DFT results

## HfGeO₄ (hafnium germanate) (I4₁/a)
MACE-MPA-0 (machine-learned potential) results
mean atomic volume: 10.6 A^3/atom
experiment: volume 10.34 Å³/atom (diffraction)

## BaTiS₂O (P4/mmm)
MACE-MPA-0 (machine-learned potential) results
mean atomic volume: 19.6 A^3/atom